DFT results

Formula; Space group; Case; Method; Remark; E_f [eV per atom]; experiment
SnSi3C2Ge2; Pmm2, orthorhombic; -; SCAN; -; 0.3; -
TaCr2CN2; Amm2; -; PBE; -; -0.5; -
VTaZrSc; Pmm2, orthorhombic; -; RPBE; doubtful: it includes the strain energy of another functional's geometry; 0.3; -
Ge2Si; Pm, monoclinic; -; r2SCAN; -; 0.0; -
Re2AuCuO8; I-4, tetragonal; -; r2SCAN; -; -1.2; -
Ti2SnCaO6; Pmm2, orthorhombic; -; r2SCAN+rVV10; doubtful: it includes the strain energy of another functional's geometry; -3.0; -
HgNiCa; Pnma, orthorhombic; -; PBE; -; -0.3; -
MoSeTe; P-3m1; -; RPBE; doubtful: it includes the strain energy of another functional's geometry; -0.4; -
Ni3PtSi2; P-3m1, trigonal; -; SevenNet-0 (machine-learned potential); -; -0.6; -
Ga2TeS; R-3m, rhombohedral; -; SCAN; doubtful: it includes the strain energy of another functional's geometry; -0.3; -
InGa3Al2As6; P3m1; -; SCAN; doubtful: it includes the strain energy of another functional's geometry; -0.4; -
InBPSb; Pmm2, orthorhombic; -; PBEsol; -; 0.2; -
Zn5Pb2S6Se; R3m, rhombohedral; -; PBE; -; -0.6; -
MoW2Ge2Si4; Cm, monoclinic; -; MACE-MPA-0 (machine-learned potential); -; -0.3; -
tetragonal SiS2; I-42d; -; PET-MAD-S 1.6 (machine-learned potential); doubtful: it includes the strain energy of another functional's geometry; -0.8; SiS2 (Ibam): formation enthalpy -250 kJ/mol (298 K, thermochemical tables)
AlGaO3; R-3, rhombohedral; R-3-ordered, unlike-pair fraction 62%; SevenNet-0 (machine-learned potential); -; -2.4; -